Computed values

## wurtzite InP (P63mc)
HSE06 results
computed minimum direct band gap: 1.44 eV
computed Eg (with SOC): 1.41 eV
density ρ: 4.71 g cm⁻³
energy relative to competing phases: -255 meV per atom
experiment: InP (F-43m): density 4.79 g/cm³ (300 K); InP (P63mc): band gap 1.42 eV (nanostructure, 300 K, photoluminescence)